Calculated properties

[HSE06] orthorhombic CdPbSTe [Pmm2, No. 25]: calculated band gap = 0.47 eV
[HSE06] hexagonal C2GeSbTi4 [P-6m2, No. 187]: calculated band gap = 0.00 eV
[HSE06] monoclinic FeNi2S4 [C2/m, No. 12] (remark: doubtful): calculated band gap = 0.00 eV
[r2SCAN0] diamond cubic Si [Fd-3m]: calculated band gap = 1.88 eV [experimental value: band gap 1.12 eV (diamond structure)]
[r2SCANh] rhombohedral Hg2Se4TeZn3 [R3m, No. 160]: calculated band gap = 0.69 eV
[HSE06] monoclinic BrCd3I2P [Pm, No. 6]: calculated band gap = 2.14 eV
[GAM] La3SbBiAs [C2/c], at 1 GPa: calculated band gap = 0.00 eV
[HISS] tetragonal Br6NbV [I4/mmm, No. 139] (remark: doubtful): calculated band gap = 1.93 eV
[HSE06] AlB2-type B2Nb [P6/mmm, No. 191], +1.2% [11-20]/[0001] shear strain: calculated band gap = 0.00 eV [experimental value: unstrained B2Nb (AlB2 type, P6/mmm): band gap 0 eV (a metal, no gap)]
[SOGGA] MoCu2 [C2/c]: calculated band gap = 0.00 eV
[RS-DDH] orthorhombic CdO3Si [Ibam, No. 72], same cell size and shape as ZnSiO3: calculated band gap = 5.64 eV [experimental value: unstrained CdO3Si (P21/c): band gap 5.1 eV (powder, 10 K, synchrotron UV-VUV luminescence excitation edge)]
[HSE06] Hf2MnIr [Fm-3m]: calculated band gap = 0.00 eV
[HSE06] MgZn5S2Te4 [Cm]: calculated band gap = 2.20 eV
[SCAN+rVV10] VIr3 [Pm-3m], on the lattice of TiIr3: calculated band gap = 0.00 eV
[LDA] triclinic Ag2BGaSSe3 [P1, No. 1]: calculated band gap = 1.13 eV
[HSE06] CaGeO3 perovskite [Pnma], -2.25% biaxial strain in the (100) plane: calculated band gap = 4.29 eV
[HSE06] orthorhombic K2PtS2 [Immm, No. 71]: calculated band gap = 2.39 eV
[HSE06] rhombohedral Br6IrMn [R-3, No. 148]: calculated band gap = 0.00 eV
[HSE06] Pb3Mg3Se5Te [P3m1]: calculated band gap = 1.77 eV
[PBEsol] monoclinic Al3Ga2GeLa6 [C2, No. 5]: calculated band gap = 0.00 eV
[GW (G0W0 from r2SCAN)] monoclinic AlBiO3 [C2/m, No. 12], +2% (001) biaxial strain, out-of-plane dimension fixed: calculated band gap = 4.30 eV
[HSE06] trigonal Cd2HgS4Zn [P3m1, No. 156]: calculated band gap = 1.62 eV
[HSE06] rhombohedral ordered Ge0.75Si0.25 [R3m, No. 160]: calculated band gap = 0.96 eV
[HSE06] orthorhombic CdSeTe2Zn2 [Imm2, No. 44]: calculated band gap = 1.89 eV
[r2SCAN] HfZrO4 [C2/m], on the lattice of HfTiO4: calculated band gap = 4.84 eV
[HSE12] tetragonal Ga8NP7 [P-4m2, No. 115], same cell size and shape as Al8NP7: calculated band gap = 1.71 eV
[HSE03] hexagonal AsLiSr [P6_3/mmc, No. 194]: calculated band gap = 1.73 eV
[rVV10] monoclinic BiIn2S2Sb [Cm, No. 8], ε_[010] = -2%, uniaxial: calculated band gap = 0.54 eV
[HISS] Mg2Cd3S5 [Imm2], -1% biaxial strain in the (100) plane: calculated band gap = 3.29 eV
[LDA] InVO4 [Cmcm], +0.75% biaxial strain in the (100) plane: calculated band gap = 3.06 eV
[HSE06] trigonal ordered MgSe0.5S0.5 [P3m1, No. 156], superlattice, 1/1 stacking: calculated band gap = 3.89 eV
[LDA] cubic AlCoMnRu [F-43m, No. 216]: calculated band gap = 0.00 eV